| crystal | system | theory | computed band gap [eV] | measured |
|---|---|---|---|---|
| 1T-SnSSe | two-dimensional crystal, 3-layer-thick film | HSE06@PBE | 1.3 | SnSSe (alloy, P-3m1): band gap = 1.59 eV (nanostructure, diffuse reflectance) |